DFT results

| compound | symmetry | case | functional | remark | result | lab value |
|---|---|---|---|---|---|---|
| ordered Cd0.8Hg0.2Se | I-4, No. 82 | - | DFT-PBE | - | theoretical energy gap 0.29 eV | - |
| Al3B5N8 | Pmm2, No. 25 | under 1 GPa pressure | DFT (LDA) | doubtful | directionally averaged hole effective mass (harmonic mean) 1.235 m₀ | - |
| mercury(I) bromide | I4/mmm, No. 139 | +3.38% [110]/[001] shear strain | LDA (VWN) | - | theoretical energy gap 1.72 eV | - |
| dichromium trisulfide | R-3, No. 148 | uniaxial strain ε = +1.6% along [0001] | CHGNet 0.3.0 (machine-learned potential) | - | average volume per atom 17.6 Å³ per atom | - |
| InAu | P3m1, No. 156 | - | PW91 | - | DOS within ~0.4 eV of EF 0.343 states/eV per atom | - |
| titania | P3121, No. 152 | uniaxial strain ε = -0.5% along [11-20] | PBE0 | - | theoretical energy gap 5.84 eV | unstrained TiO2 (phase not stated): band gap 3.03 eV (0 K, direct) |
| Sn2BiKO6 | P4/mmm, No. 123 | - | DFT-PBEsol | - | average volume per atom 13.3 Å³ per atom | - |
| CuNiZr | P-62m, No. 189 | uniaxial strain ε = -1.5% along [1-100] | DFT-PBE | - | average volume per atom 15.1 Å³ per atom | - |
| MgNiFe4O8 | R3m | -2.4% biaxial strain in the (0001) plane, other dimensions held | DFT-r2SCAN | not the ground state | net magnetization 1.57 Bohr magnetons per atom | MgNiFe4O8 (alloy, Fd-3m): saturation moment per atom 0.2132 μB (nanostructure, 5 K, SQUID saturation magnetization) |
| BiRbK2Br6 | Fm-3m, No. 225 | - | PBEsol0 | - | theoretical minimum direct band gap 4.895 eV | - |
| c-hafnium dioxide | - | - | TPSS | - | theoretical minimum direct band gap 3.935 eV | HfO2 (phase not stated): smallest direct gap 5.9 eV |
| RbNaPb2I6 | P4/mmm | - | HSEsol | - | theoretical energy gap 1.43 eV | - |
| TaHfSiGe | Pmn21, No. 31 | - | DFT (LDA) | - | DOS within ~0.2 eV of EF 0.534 states/eV per atom | - |
| ordered Zr0.5Hf0.5O2 | P-4m2, No. 115 | biaxially strained by +2% in the (001) plane | DFT-PBE | - | average volume per atom 11.8 Å³ per atom | - |
| Sn2PbSiO8 | P2 | - | DFT-PBEsol | - | effective mass of electrons 0.17 m₀ | - |
| Al5InAs6 | P3m1, No. 156 | +1.2% [1-100]/[11-20] shear strain | MS2 | - | theoretical minimum direct band gap 1.554 eV | - |
| rock-salt NaBr | Fm-3m | at 4.5 GPa | LDA+SOC | - | directionally averaged hole effective mass (harmonic mean) 0.766 m₀ | - |
| Ti2SnSr3O9 | P-3m1, No. 164 | - | MACE-MPA-0 (machine-learned potential) | - | elastic modulus C44 98.10 GPa | - |
| L10 IrMn | - | - | DFT (LDA) | doubtful: it includes the strain energy of another functional's geometry | ΔHf -0.08 eV atom⁻¹ | - |
| L11 PtCo | - | uniaxial strain ∥ [0001]: -4.5%, transverse dimensions constant | DFT-PBEsol | - | average distance from each atom to its closest neighbor 2.545 Å; shortest center-to-vertex distance in the Pt coordination polyhedron 2.545 Å; first-shell Pt bond distance (max.) 2.664 Å | - |
| orthorhombic indium monosulfide | - | under 2 GPa pressure | DFT-PBE | - | average volume per atom 23.2 Å³ per atom | InS (Pnnm) at ambient pressure: volume 23.29 Å³/atom (diffraction) |
| ordered Sc0.5Ga0.5N | P4/mmm, No. 123 | in the unit cell of ScAlN2 | DFT-PBEsol | - | lowest ω_opt(Γ) (< 0 if imaginary) 151.5 cm^-1 | - |
| mullite-type Al4Bi2O9 | - | biaxially strained by +1% in the (001) plane | DFT-PBEsol | - | unit cell dimension a 7.769 Å; lattice constant b 8.233 Å; unit-cell edge length c 5.681 Å; ρ 6.123 g/cm^3; average distance from each atom to its closest neighbor 1.861 Å; shortest center-to-vertex distance in the Al coordination polyhedron 1.751 Å | Al4Bi2O9 (Pbam): a = 7.712, b = 8.112, c = 5.708 Å (diffraction, on the paper's own axes); unstrained Al4Bi2O9 (Pbam): density 6220 kg/m³, or 6.22 g/cm³ |
| PdPtMn2 | Pmmm, No. 47 | - | DFT-PBE | - | unit cell dimension a 2.824 Å; lattice constant b 3.680 Å; unit-cell edge length c 5.659 Å; ρ 11.61 g/cm^3; average distance from each atom to its closest neighbor 2.713 Å | - |
| Mg3Cd3S5Se | P3m1, No. 156 | - | DFT (LDA) | - | directionally averaged hole effective mass (harmonic mean) 0.487 m₀ | - |
| Cd7S5Se2 | I-4m2, No. 119 | - | DFT-PBEsol | - | average volume per atom 25.8 Å³ per atom | - |
| SnHfNi2O6 | R3, No. 146 | - | RPBE | doubtful | directionally averaged hole effective mass (harmonic mean) 7.274 m₀ | - |
| chalcopyrite magnesium silicon nitride | - | uniaxial strain ε = +2% along [110] | DFT-PBEsol | - | lowest ω_opt(Γ) (< 0 if imaginary) 279.0 cm^-1 | - |
| NdLaH6 | R-3m, No. 166 | uniaxial strain ε = -2% along [11-20] | DFT-PBE | - | theoretical energy gap 0.00 eV | - |
| ordered Cd0.5Zn0.5Cl2 | I-4, No. 82 | biaxially strained by -0.5% in the (100) plane | HSE06@PBE | - | theoretical minimum direct band gap 5.007 eV | - |
| Ni5Pt6Mn | P4/mmm, No. 123 | biaxially strained by -1% in the (001) plane | DFT-PBE | - | net magnetization 0.76 Bohr magnetons per atom | - |
| Ti3CuAl2 | P2/m | - | DFT-PBE | - | DOS within ~0.4 eV of EF 0.950 states/eV per atom | - |